Computed values

Cr2I2ClBr3, ultrathin sheet, +0.5% in-plane biaxial strain by DFT-PBE (remark: doubtful) -> ionization potential 6.24 eV
ordered Ga0.5Al0.5N (No. 156) by PET-OMAD-S (machine-learned potential) -> V/N 10.9 Å3/atom
ordered Ga0.75In0.25Sb (No. 160) by PET-OMat-S (machine-learned potential) -> ΔH_f -0.12 eV atom⁻¹
Bi2Sb4Te9, sheet, +1% biaxial strain in its plane by HSE06@PBE -> ionization potential 5.38 eV
FeB-type titanium monosilicide (No. 62), +2% [010] uniaxial strain by PET-OMat-S (machine-learned potential) -> V/N 15.1 Å3/atom
NiRuSi4 (No. 166) by DFT-PBEsol -> V/N 13.9 Å3/atom
GaSc3N (No. 221) by MACE-MPA-0 (machine-learned potential) (remark: without LO-TO splitting) -> top zone-centre optical mode 431 cm⁻¹
GeAs2S2Te2 (No. 160) by rVV10 -> V/N 24.8 Å3/atom
RuCoNiSi6 (P3m1), +0.75% biaxial strain in the (0001) plane by DFT-PBE -> N(E) within ~0.2 eV of E_F 0.382 states/eV per atom, elastic strain energy 1.062 meV per atom, average in-plane stress (tensile positive) 1.729 GPa
Ni3Sn4 (C2/m), +0.5% uniaxial strain along [010] by DFT-PBE -> a-axis length 12.29 angstrom, unit-cell edge length b 4.119 angstrom, unit cell dimension c 5.264 angstrom, volumetric mass density 8.402 g/cc, avg. NN distance r_NN 2.613 angstrom, shortest center-to-vertex distance in the Ni coordination polyhedron 2.556 angstrom [lab value: Ni3Sn4 (C2/m): a = 12.214, b = 4.06, c = 5.219 Å (diffraction, on the paper's own axes); unstrained Ni3Sn4 (C2/m): density 8.65 g/cm³ (298 K)]
SnTiS4 (No. 74), +1% [001] uniaxial strain by DFT-PBE -> V/N 22.6 Å3/atom
ZnGd3C (No. 221) by SevenNet-0 (machine-learned potential) -> ΔH_f -0.33 eV atom⁻¹
Co6HfGe4Si2 (No. 187), (11-20) in-plane biaxial strain of -2% by DFT-r2SCAN -> ε_zz (z normal to the (11-20) plane) 1.359 %
Zn2CdMg3Se6 (No. 156) by DFT-r2SCAN -> hole effective mass (harmonic mean over directions) 0.516 m0
Nb2CN (No. 166), (10-10) in-plane biaxial strain of -1.5% by DFT-PBEsol -> V/N 10.6 Å3/atom
InGa3As4 (Amm2), +1.5% biaxial strain in the (001) plane by DFT-r2SCAN -> lowest ω_opt(Γ) (< 0 if imaginary) 53.43 cm⁻¹
Pb4C3Ge (No. 160) by r²SCAN+rVV10 -> calculated electronic band gap 0.00 eV
ZnGeN2 (R3m) by DFT-PBEsol (remark: without LO-TO splitting) -> top zone-centre optical mode 768 cm⁻¹ [lab value: ZnGeN2 (Pna21): highest zone-centre phonon 785.9 cm⁻¹ (single crystal, polarized micro-Raman)]
cubic boron phosphide, uniaxial ε_[110] = -3%, ε_⊥ = 0 by DFT-PBE (remark: without LO-TO splitting) -> top zone-centre optical mode 839 cm⁻¹ [lab value: unstrained BP (zinc blende, F-43m): highest zone-centre phonon 794 cm⁻¹ (300 K, Raman scattering)]
β-lead fluoride, initially fluorite-type by DFT-r2SCAN (remark: doubtful: it includes the strain energy of another functional's geometry) -> ΔH_f -2.59 eV atom⁻¹ [lab value: formation enthalpy -676.13 kJ/mol (beta)]
TaBiCa2O6 (No. 123) by r²SCAN+rVV10 -> calculated electronic band gap 0.00 eV
NbAlScLiO6 (No. 6) by DFT-PBEsol -> V/N 12.2 Å3/atom
Cd2Zn3S3Se2 (R3m) by DFT (LDA) -> V/N 22.1 Å3/atom
antifluorite sodium telluride, +0.8% [111] uniaxial strain by DFT-PBE -> V/N 33.1 Å3/atom [lab value: unstrained Na2Te (Fm-3m): volume 32.42 Å³/atom (diffraction)]
Ag6RhIr (No. 187) by vdW-DF-cx -> N(E) within ~0.2 eV of E_F 0.888 states/eV per atom
Cr4MoN5 (R-3m) by DFT-PBE (remark: doubtful) -> N(E) within ~0.2 eV of E_F 0.864 states/eV per atom
Cs6OCl4 (No. 167), (0001) in-plane biaxial strain of -2% by DFT-PBE -> V/N 39.6 Å3/atom [lab value: unstrained Cs6OCl4 (R-3c): volume 38.18 Å³/atom (diffraction)]
B2 rhodium aluminide, at 12 GPa by DFT-r2SCAN -> V/N 12.6 Å3/atom
Ge3Sn2SiN8 (No. 6), +3% [100] uniaxial strain by DFT-PBEsol (remark: doubtful) -> hole effective mass (harmonic mean over directions) 1.805 m0
defect chalcopyrite cadmium gallium telluride, +3.6% (001) biaxial strain, out-of-plane dimension fixed by DFT-PBEsol -> avg. NN distance r_NN 2.688 angstrom, shortest center-to-vertex distance in the Ga coordination polyhedron 2.660 angstrom, longest Ga–neighbour distance in the first coordination sphere 2.664 angstrom
Rb2SnO2 (P212121), -1% biaxial strain in the (001) plane by DFT-PBE -> lowest ω_opt(Γ) (< 0 if imaginary) 28.34 cm⁻¹
CdSe (Fm-3m), started as rocksalt by DFT (LDA) -> ΔE relative to the WZ phase 78.42 meV per atom